Calculations on Ag substituting for Pt in A15 Mo3Pt in Pm-3n (1 in 8) with DFT-r2SCAN yield a cell parameter a of 4.988 Å, a ⟨d⟩ from the doped site to its 12 NNs of 2.799 Å and a relative variation of the volume per atom of 0.226 %. Calculations on Ru3Al2B2 in #65 with DFT-r2SCAN yield a cell parameter a of 3.025 Å, a unit-cell edge length b of 17.65 Å, a cell parameter along the c axis of 2.917 Å, a crystallographic density Dx of 8.079 g/cm^3, a mean nearest-neighbour distance of 2.242 Å and a shortest interatomic distance of 1.804 Å. With DFT-r2SCAN, we obtain for TiTaCo4Pt2 in #25 (remark: doubtful) a cell parameter a of 3.742 Å, a unit-cell edge length b of 3.817 Å and a cell parameter along the c axis of 7.296 Å. With DFT-PBEsol, we obtain for K2BeO2 in P21/c a cell parameter a of 7.034 Å, a unit-cell edge length b of 5.734 Å, a cell parameter along the c axis of 10.46 Å, a crystallographic density Dx of 2.505 g/cm^3, a mean nearest-neighbour distance of 1.970 Å and an interaxial angle β in the conventional cell of 131.4 deg. Measurements on it find a = 7.09 Å (X-ray diffraction, on the paper's own axes).